Simulation summary

crystal; space group; case; experimental value; functional; remark; result
orthorhombic Ni3Pd2PtCo2; Pmm2; +3% shear strain between [001] and [100]; -; GGA-PBEsol; -; "D(E) averaged from about 0.2 eV below to about 0.2 eV above EF 1.438 states/eV per atom; spin polarization around the Fermi energy -73.69 %; maximum local spin moment 1.871 Bohr magnetons; strain-induced change in total energy 4.391 meV per atom; shear stress τ 3.844 GPa"
rhombohedral MnCoLuO4; R3m; -; -; GGA-PBE; doubtful; "D(E) averaged from about 0.2 eV below to about 0.2 eV above EF 0.143 states/eV per atom; spin polarization around the Fermi energy -46.19 %"
hexagonal Co6MoNb; P-6m2; -2.25% uniaxial strain along [0001], other dimensions held; -; LDA (VWN); doubtful; "D(E) averaged from about 0.2 eV below to about 0.2 eV above EF 1.006 states/eV per atom; maximum local spin moment 0.000 Bohr magnetons"
orthorhombic FeInNP; Pmm2; -; -; WC; -; D(E) averaged from about 0.2 eV below to about 0.2 eV above EF 0.492 states/eV per atom
NiFe; C2/m; -0.8% uniaxial strain along [001]; unstrained Fe0.5Ni0.5 (alloy, Fm-3m): ordered moment = 2.54 μB (single crystal, for Fe, 300 K, disordered, neutron scattering); WC; -; "D(E) averaged from about 0.2 eV below to about 0.2 eV above EF 0.870 states/eV per atom; mean carrier speed at the Fermi energy 3.005 10⁵ m/s; spin polarization around the Fermi energy -60.81 %; maximum local spin moment 2.626 Bohr magnetons"
tetragonal Ti5C2N3; I4/mmm; +3% uniaxial strain along [001], other dimensions held; -; GGA-PBE; -; "D(E) averaged from about 0.2 eV below to about 0.2 eV above EF 0.369 states/eV per atom; strain-induced change in total energy 13.38 meV per atom; longitudinal stress in uniaxial tension (+) or compression (−) 13.94 GPa"
Sn2TiNbO6; P4/mmm; -; -; GGA-PBE; -; D(E) averaged from about 0.2 eV below to about 0.2 eV above EF 0.280 states/eV per atom
VSSe; -; 2D slab, on the lattice of MoSSe; -; LDA; -; "D(E) averaged from about 0.2 eV below to about 0.2 eV above EF 0.876 states/eV per atom; spin polarization around the Fermi energy -5.55 %; maximum local spin moment 0.409 Bohr magnetons"
PdFe; Pm-3m; on the lattice of CoFe; unstrained PdFe (CuAu (L1_0) type, ordered, P4/mmm): ordered moment = 2.9 μB (for Fe, extrapolated to 0 K, neutron diffraction and magnetization); PW91; -; "D(E) averaged from about 0.2 eV below to about 0.2 eV above EF 1.355 states/eV per atom; mean carrier speed at the Fermi energy 3.360 10⁵ m/s; spin polarization around the Fermi energy -55.20 %; maximum local spin moment 2.498 Bohr magnetons"
hcp zinc; P6_3/mmc; -; -; GGA-PBE; doubtful; D(E) averaged from about 0.2 eV below to about 0.2 eV above EF 0.197 states/eV per atom
fluorite-type cobalt disilicide; Fm-3m; at 3 GPa; CoSi2 (Fm-3m) at ambient pressure: melting point = 1599 K; r²SCAN; -; "D(E) averaged from about 0.2 eV below to about 0.2 eV above EF 0.315 states/eV per atom; mean carrier speed at the Fermi energy 8.000 10⁵ m/s; Tm 1987 K"
ZnSiAsSb; R3m; +0.5% biaxial strain in the (0001) plane; -; GGA-PBE; -; "D(E) averaged from about 0.2 eV below to about 0.2 eV above EF 0.333 states/eV per atom; mean carrier speed at the Fermi energy 4.284 10⁵ m/s; strain-induced change in total energy 0.316 meV per atom; mean biaxial stress (tension positive) 0.529 GPa"